DFT results

## NiPtCo6 (space group C2/m)
DFT (PBEsol) results
V/N: 11.1 A^3/atom

## β-mercury(II) sulfide (space group F-43m), +3.6% strain applied along the [110] axis
DFT (PBEsol) results
V/N: 25.7 A^3/atom
experiment: unstrained HgS (F-43m): volume 25.05 Å³/atom (diffraction)

## Co3V (space group I4/mmm)
PET-OMat-S (machine-learned potential) results
V/N: 11.1 A^3/atom
experiment: Co3V (P6/mmm): volume 11.21 Å³/atom (diffraction)

## Sc3InB2N6 (space group Amm2)
r2SCAN meta-GGA results
V/N: 10.9 A^3/atom

## C7H8S (space group P21), +1.2% biaxial strain in the (010) plane
rVV10 results
V/N: 10.2 A^3/atom

## SnGe2STe2 (space group P-3m1), at 1 gigapascals
r2SCAN meta-GGA results
V/N: 25.4 A^3/atom

## silver aluminum disulfide (space group Amm2)
r2SCAN meta-GGA results
V/N: 21.1 A^3/atom
experiment: AgAlS2 (P3m1): volume 18.14 Å³/atom (diffraction)

## alpha-strontium monoaluminate, (010) biaxial strain, ε = -1%
rigid-ion Morse (force field) results
V/N: 13.1 A^3/atom
experiment: unstrained SrAl2O4 (P21): volume 13.71 Å³/atom (diffraction)

## Fe2S3 (space group C2/m)
HSE06 hybrid DFT results
remark: doubtful: the cell isn't fully relaxed
V/N: 16.8 A^3/atom

## Cu2MnGeSe4 (space group I-42m)
HSE06 hybrid DFT results
V/N: 22.8 A^3/atom

## Zr3NbO8 (space group Pmm2)
r2SCAN meta-GGA results
V/N: 11.1 A^3/atom

## Rb2CaMgSb2 (space group P-4m2), +0.5% uniaxial strain along [001]
HSE06 hybrid DFT results
V/N: 37.6 A^3/atom

## Pt5W (space group P4/mmm)
r2SCAN meta-GGA results
V/N: 15.4 A^3/atom

## C2H6Br5SeTa (space group Cmc21), at 1 gigapascals
HSE06+D3(BJ) results
V/N: 17.9 A^3/atom

## Cs2NaNbOH5 (space group I4mm)
r2SCAN meta-GGA results
V/N: 18.2 A^3/atom

## Ti2PSb (space group P63/mmc)
optB88-vdW results
V/N: 18.4 A^3/atom

## Ni4PdCo2Mn (space group Pmmm)
MACE-MPA-0 (machine-learned potential) results
V/N: 11.8 A^3/atom

## Hg4STe3 (space group P-43m), (001) biaxial strain, ε = +1.5%
r2SCAN meta-GGA results
V/N: 33.3 A^3/atom

## Pt5Yb (space group P6/mmm)
DFT (PBEsol) results
V/N: 17.6 A^3/atom

## Ge8SiC7 (space group P3m1), (0001) biaxial strain, ε = +1.6%
GFN1-xTB (tight binding) results
V/N: 14.6 A^3/atom

## NbCr3C4 (space group Pm-3m), -2% biaxial strain in the (001) plane
PET-OMat-S (machine-learned potential) results
V/N: 9.2 A^3/atom

## Au6Ni5 (space group Immm)
MACE-MPA-0 (machine-learned potential) results
V/N: 15.3 A^3/atom

## strontium tin oxide (space group Imma)
rigid-ion Morse (force field) results
V/N: 13.4 A^3/atom
experiment: SrSnO3 (Pnma): volume 13.07 Å³/atom (diffraction)

## AlFeLa2O6 (space group C2/m), (001) biaxial strain, ε = +3%
r2SCAN meta-GGA results
V/N: 12.0 A^3/atom

## Hf2TiSe6 (space group R-3)
HSE06+D3 results
V/N: 24.4 A^3/atom

## Nb4SiC5 (space group R3m)
rev-vdW-DF2 results
V/N: 12.5 A^3/atom

## Sn4SiGe3 (space group R3m)
DFT-LDA results
V/N: 27.9 A^3/atom

## GaNiRu2Zr4 (space group R-3m)
SevenNet-0 (machine-learned potential) results
V/N: 17.9 A^3/atom

## Sc5Bi4S (space group I4/mmm)
BEEF-vdW results
V/N: 26.1 A^3/atom

## AlZnV4C2 (space group P-6m2), +1% strain applied along the [1-100] axis
HSE06 hybrid DFT results
V/N: 11.8 A^3/atom

## C10H15N3S8 (space group P1)
rVV10 results
V/N: 12.7 A^3/atom

## BiAuRb2 (space group Cmcm)
PET-OMat-S (machine-learned potential) results
V/N: 41.5 A^3/atom